Simulation summary

formula	symmetry	system	observed	functional	remark	result
Sr3Bi2Se6	R-3m	neutral Se vacancy	-	HSE06+D3	-	change in total cell magnetization due to one vacancy 0.00 μ_B
Cs$_{4}$Ca$_{3}$Cl$_{10}$	I4/mmm	-	-	r2SCAN+rVV10	-	volume 32 A^3/atom
Li3GdS3	P-31m	-	-	DFT-r2SCAN	-	lowest energy change on exchanging the positions of two dissimilar atoms 1.99 eV
La$_{2}$SnAs	Cmcm	-	-	DFT-r2SCAN	-	mass density 6.26 g/cc; formation energy with respect to competing phases 19 meV/atom; cohesive energy 4.86 eV atom⁻¹; electronic DOS g(E$_{F}$) 0.52 per eV per atom
LaCu4	I-4m2	-	-	DFT-r2SCAN	-	net magnetization 0.0 μB/atom
PbSe2	P-3m1	-	-	vdW-DF3-opt2	-	net magnetization 0.0 μB/atom
Ag16Zn8FeSn7Te8S24	Cm	-	-	r2SCAN+rVV10	-	E$_{form}$ -0.4 eV atom⁻¹
LuBi$_{3}$O$_{6}$	R$\bar{3}$	substitutional lead on the bismuth site (Pb$_{\mathrm{Bi}}$)	-	r2SCAN, against HSE06's band edges	-	depth of the donor charge transition level from the CBM 2.44 eV; ionization energy of the deepest defect level, measured from the nearer band edge 1.01 eV; acceptor level above the VBM 1.01 eV; classical barrier for nonradiative carrier capture 0.84 eV; acceptor-related emission peak energy 1.76 eV
Ni$_{4}$GeB	C2/c	(010) surface	-	the study of adsorption in HSE06 (starting from r2SCAN's structures)	-	HSE06 adsorption energy of Cl -1.026 eV
Bi$_{2}$ZrO$_{5}$	Pnma	substitutional nitrogen on the oxygen site (N$_{\mathrm{O}}$)	-	r2SCAN, against HSE06's band edges	-	depth of the donor charge transition level from the CBM 1.74 eV; acceptor level above the VBM 0.67 eV; ionization energy of the deepest defect level, measured from the nearer band edge 0.67 eV
Ru16AlSi15	Fm-3m	-	-	DFT-r2SCAN	-	volume 12 A^3/atom
Hf$_{3}$IrN	Cmcm	-	-	DFT-r2SCAN	-	mass density 15.10 g/cc; formation energy with respect to competing phases -8 meV/atom; cohesive energy 7.51 eV atom⁻¹; electronic DOS g(E$_{F}$) 0.38 per eV per atom
rock-salt LaSb	Fm-3m	-	cohesive energy 913 kJ/mol, or 4.73 eV per atom (heats of formation)	r2SCAN+rVV10	-	mass density 6.21 g/cc; formation energy with respect to competing phases -270 meV/atom; cohesive energy 5.03 eV atom⁻¹; electronic DOS g(E$_{F}$) 0.07 per eV per atom
Sr$_{16}$TiV$_{7}$O$_{32}$	P4/mmm	-	-	r2SCAN+U	-	mass density 5.15 g/cc; formation energy with respect to competing phases 0 meV/atom
ZrGe2O6	P42/mnm	-	-	r2SCAN+rVV10	-	modulus of elasticity in shear 121 GPa; Young's modulus E 311 GPa
Hf$_{3}$Zr$_{2}$Ni$_{2}$	C2/m	-	-	DFT-r2SCAN	-	net magnetization 0.0 μB/atom
rhombohedral ErNi3Al9	R32	-	volume 16.05 Å³/atom (diffraction)	DFT-r2SCAN	-	volume 16 A^3/atom
BaSrO2	P4/mmm	-	-	DFT-r2SCAN	-	volume 19 A^3/atom
Na$_{4}$HgO$_{3}$	C2/c	-	-	DFT-HSE06	-	net magnetization 0.0 μB/atom
SrCaMgTeO$_{6}$	Pc	(10$\bar{1}$) surface	-	DFT-r2SCAN	-	surface energy 1.4 J m⁻²
Ca2PdGa3	Cm	-	-	DFT-r2SCAN	-	B$_{0}$ 64 GPa
Sr2PtZn3	Cm	(20-1) surface	-	DFT-r2SCAN	on the first side of (20−1), C next to Sr, H to Pt	E$_{ads}$(dissociated CH$_{4}$, adjacent fragments, r2SCAN) 0.24 eV
SrCu$_{4}$Ag	Cmmm	neutral copper vacancy (V$_{\mathrm{Cu}}$)	-	DFT-r2SCAN	-	change in total cell magnetization due to one vacancy 0.00 μ_B
BiGaO$_{4}$	Cmmm	(021) surface	-	DFT-r2SCAN	-	surface energy 0.9 J m⁻²
CaBiO$_{3}$	R3	-	-	r2SCAN+rVV10	-	B$_{0}$ 108 GPa
calcite-type indium(III) borate	-	-	-	r2SCAN+rVV10	-	ε$_{STH}$ − ε$_{VBM}$ 1.41 eV; E$_{ST}$ (hole) 0.462 eV
Zn$_{2}$GeSiN$_{4}$	P2$_{1}$	-	-	DFT-r2SCAN	-	computed bandgap energy 3.2 eV
CaPd5	P6/mmm	-	-	DFT-r2SCAN	-	B$_{0}$ 129 GPa
CaLaNi$_{2}$Ge$_{2}$	P$\bar{3}$m1	-	-	DFT-r2SCAN	the magnetic order is undecided	net magnetization 0.0 μB/atom
Pb5Te7	C2/m	(11-1) surface	-	r2SCAN+rVV10	perhaps lowered by a distortion	surface energy 0.2 J m⁻²
YGa$_{2}$	P6/mmm	(10$\bar{1}$2) surface	-	DFT-r2SCAN	-	surface energy 1.4 J m⁻²
Pt$_{7}$In	Fm$\bar{3}$m	neutral platinum vacancy (V$_{\mathrm{Pt}}$)	-	r2SCAN with the RPA's correction	-	RPA-corrected platinum vacancy formation energy 1.13 eV